Calculated properties

Calculations on Dy2Tc2O7 (Fd-3m) with HSE06 yield an ion-clamped dielectric constant of 5.26, a refr. index of 2.29, a double refraction of 0.000, a reflectivity below the band gap of 0.154 and an optical polarizability of 18.6 Å³ per formula unit.

With HSE06, we obtain for BaAgW2O8 (P-1) an ion-clamped dielectric constant of 4.62, a refr. index of 2.15, a double refraction of 0.635, a reflectivity below the band gap of 0.133 and an optical polarizability of 23.9 Å³ per formula unit.

Calculations on Ba3In(BO3)3 (R-3) with r2SCAN yield an ion-clamped dielectric constant of 3.24, a lattice contribution to the permittivity ε_latt of 7.25, a refr. index of 1.80, a double refraction of 0.017, a reflectivity below the band gap of 0.082 and an optical polarizability of 22.6 Å³ per formula unit.

Calculations on Al2 As1 Sb1 (P-4m2, no. 115) with r²SCAN and r²SCAN+rVV10 yield an ion-clamped dielectric constant of 9.36, a lattice contribution to the permittivity ε_latt of 1.70, a refr. index of 3.06, a double refraction of 0.034, a reflectivity below the band gap of 0.257 and an optical polarizability of 18.1 Å³ per formula unit.

Calculations on Cu3 Nb2 O8 (P-1, no. 2) with HSE06 yield an ion-clamped dielectric constant of 4.76, a refr. index of 2.18, a double refraction of 0.250, a reflectivity below the band gap of 0.138 and an optical polarizability of 19.9 Å³ per formula unit.

With r²SCAN and HSE06, we obtain for SrCuF5 (C2/c) an ion-clamped dielectric constant of 2.60, a lattice contribution to the permittivity ε_latt of 3.73, a refr. index of 1.61, a double refraction of 0.111, a reflectivity below the band gap of 0.055 and an optical polarizability of 8.88 Å³ per formula unit.

With r2SCAN, we obtain for La2 N4 W1 (Fddd, no. 70) an ion-clamped dielectric constant of 6.48, a lattice contribution to the permittivity ε_latt of 14.4, a refr. index of 2.54, a double refraction of 0.077, a reflectivity below the band gap of 0.190 and an optical polarizability of 18.4 Å³ per formula unit.

Calculations on Ag1 Ba1 Se1 Te2 Y1 (Cmcm, no. 63) with r²SCAN and r²SCAN+rVV10 yield an ion-clamped dielectric constant of 7.58, a lattice contribution to the permittivity ε_latt of 7.67, a refr. index of 2.75, a double refraction of 0.112, a reflectivity below the band gap of 0.218 and an optical polarizability of 29.5 Å³ per formula unit.

Calculations on Hf3 Ir1 O12 Sr4 (P-1, no. 2) with PBEsol+U yield an ion-clamped dielectric constant of 5.83, a lattice contribution to the permittivity ε_latt of 22.9, a refr. index of 2.42, a double refraction of 0.190, a reflectivity below the band gap of 0.172 and an optical polarizability of 38.7 Å³ per formula unit.

With r²SCAN and r²SCAN+rVV10, we obtain for Bi4 Th3 (I-43d, no. 220) an ion-clamped dielectric constant of 29.1, a lattice contribution to the permittivity ε_latt of 9.47, a refr. index of 5.40, a double refraction of 0.000, a reflectivity below the band gap of 0.472 and an optical polarizability of 47.9 Å³ per formula unit.

With HSE06, we obtain for BaMg3GeN4 (Cm) an ion-clamped dielectric constant of 5.29, a refr. index of 2.30, a double refraction of 0.042, a reflectivity below the band gap of 0.155 and an optical polarizability of 17.3 Å³ per formula unit.

Calculations on N2 W1 Zn1 (P6_3/mmc, no. 194) with HSE06 yield an ion-clamped dielectric constant of 11.1, a refr. index of 3.34, a double refraction of 0.763, a reflectivity below the band gap of 0.290 and an optical polarizability of 7.24 Å³ per formula unit.

With r²SCAN and r²SCAN+rVV10, we obtain for F1 P3 Sr5 (P6_3/mcm, no. 193) (remark: has imaginary modes) an ion-clamped dielectric constant of 6.99, a lattice contribution to the permittivity ε_latt of 33.4, a refr. index of 2.64, a double refraction of 0.112, a reflectivity below the band gap of 0.204 and an optical polarizability of 36.2 Å³ per formula unit.

Calculations on Ga4 O7 Sr1 (Pmn2_1, no. 31) with r2SCAN yield an ion-clamped dielectric constant of 3.16, a lattice contribution to the permittivity ε_latt of 8.76, a refr. index of 1.78, a double refraction of 0.008, a reflectivity below the band gap of 0.078 and an optical polarizability of 16.9 Å³ per formula unit.

Calculations on B1 Ba1 Cu1 La1 O5 (P4bm, no. 100) with r²SCAN and HSE06 yield an ion-clamped dielectric constant of 4.06, a lattice contribution to the permittivity ε_latt of 12.2, a refr. index of 2.01, a double refraction of 0.137, a reflectivity below the band gap of 0.113 and an optical polarizability of 14.1 Å³ per formula unit.

With r2SCAN, we obtain for Sr2CaO3 (Fddd) an ion-clamped dielectric constant of 3.53, a lattice contribution to the permittivity ε_latt of 13.6, a refr. index of 1.88, a double refraction of 0.002, a reflectivity below the band gap of 0.093 and an optical polarizability of 10.5 Å³ per formula unit.

With r2SCAN, we obtain for B-type scandium sesquioxide an ion-clamped dielectric constant of 4.63, a lattice contribution to the permittivity ε_latt of 18.6, a refr. index of 2.15, a double refraction of 0.052, a reflectivity below the band gap of 0.134 and an optical polarizability of 7.24 Å³ per formula unit. When Sc2O3 (Ia-3) is measured, the electronic permittivity is 4 (square of refractive index) and the refractive index is 1.99.

With r2SCAN, we obtain for La2 S5 Zr1 (Pnma, no. 62) an ion-clamped dielectric constant of 8.19, a lattice contribution to the permittivity ε_latt of 12.9, a refr. index of 2.86, a double refraction of 0.109, a reflectivity below the band gap of 0.232 and an optical polarizability of 29.9 Å³ per formula unit.

With r2SCAN, we obtain for Cd1 F6 Sn1 (R-3, no. 148) an ion-clamped dielectric constant of 2.21, a lattice contribution to the permittivity ε_latt of 3.41, a refr. index of 1.49, a double refraction of 0.018, a reflectivity below the band gap of 0.038 and an optical polarizability of 8.22 Å³ per formula unit.

Calculations on F1 La3 N4 Si1 (Pnma, no. 62) with HSE06 yield an ion-clamped dielectric constant of 5.96, a refr. index of 2.44, a double refraction of 0.085, a reflectivity below the band gap of 0.176 and an optical polarizability of 19.7 Å³ per formula unit.

Calculations on Br5 Cs3 Zn1 (I4/mcm, no. 140) with HSE06 yield an ion-clamped dielectric constant of 2.84, a refr. index of 1.68, a double refraction of 0.004, a reflectivity below the band gap of 0.065 and an optical polarizability of 30.7 Å³ per formula unit. In experiments on it, the refractive index is 1.682 (at 589 nm, least principal value).

Calculations on B3 O9 Sc1 Sr3 (R-3, no. 148) with HSE06 yield an ion-clamped dielectric constant of 3.02, a refr. index of 1.74, a double refraction of 0.031, a reflectivity below the band gap of 0.073 and an optical polarizability of 18.7 Å³ per formula unit.

With r²SCAN+U and HSE06, we obtain for Cu2NiF6 (C2/m) an ion-clamped dielectric constant of 2.52, a lattice contribution to the permittivity ε_latt of 3.17, a refr. index of 1.59, a double refraction of 0.094, a reflectivity below the band gap of 0.051 and an optical polarizability of 8.09 Å³ per formula unit.

With PBEsol, we obtain for E-type gadolinium disilicate (Pnma, no. 62) an ion-clamped dielectric constant of 3.53, a lattice contribution to the permittivity ε_latt of 7.59, a refr. index of 1.88, a double refraction of 0.017, a reflectivity below the band gap of 0.093 and an optical polarizability of 15.7 Å³ per formula unit.

Calculations on antiperovskite Na3OCl with HSE06 yield an ion-clamped dielectric constant of 2.56, a refr. index of 1.60, a double refraction of 0.000, a reflectivity below the band gap of 0.053 and an optical polarizability of 7.27 Å³ per formula unit.

With r²SCAN+U+rVV10 and HSE06, we obtain for K2Ni(CO3)2·4H2O (P21/c) an ion-clamped dielectric constant of 2.36, a lattice contribution to the permittivity ε_latt of 3.11, a refr. index of 1.54, a double refraction of 0.074, a reflectivity below the band gap of 0.045 and an optical polarizability of 16.7 Å³ per formula unit.

With r²SCAN and r²SCAN+rVV10, we obtain for Ba4 Ge1 S8 Si1 (Pmc2_1, no. 26) an ion-clamped dielectric constant of 4.86, a lattice contribution to the permittivity ε_latt of 10.0, a refr. index of 2.20, a double refraction of 0.086, a reflectivity below the band gap of 0.141 and an optical polarizability of 49.6 Å³ per formula unit.

With HSE06, we obtain for Ge1 S2 Sr1 (Pm, no. 6) an ion-clamped dielectric constant of 7.44, a refr. index of 2.73, a double refraction of 0.543, a reflectivity below the band gap of 0.215 and an optical polarizability of 15.3 Å³ per formula unit.

Calculations on SrGe2O5 (P-1) with HSE06 yield an ion-clamped dielectric constant of 3.44, a refr. index of 1.86, a double refraction of 0.051, a reflectivity below the band gap of 0.090 and an optical polarizability of 10.3 Å³ per formula unit.

With HSE06, we obtain for LuYO2(O2) (Cm) an ion-clamped dielectric constant of 3.67, a refr. index of 1.92, a double refraction of 0.138, a reflectivity below the band gap of 0.099 and an optical polarizability of 8.43 Å³ per formula unit.

Calculations on C3H3KO3 (potassium pyruvate) (P2_1/c, no. 14) with r²SCAN and r²SCAN+rVV10 yield an ion-clamped dielectric constant of 2.21, a lattice contribution to the permittivity ε_latt of 1.52, a refr. index of 1.49, a double refraction of 0.121, a reflectivity below the band gap of 0.038 and an optical polarizability of 8.27 Å³ per formula unit.

Calculations on Er1 Na3 O8 V2 (P2_1/c, no. 14) with HSE06 yield an ion-clamped dielectric constant of 3.11, a refr. index of 1.76, a double refraction of 0.042, a reflectivity below the band gap of 0.076 and an optical polarizability of 18.6 Å³ per formula unit.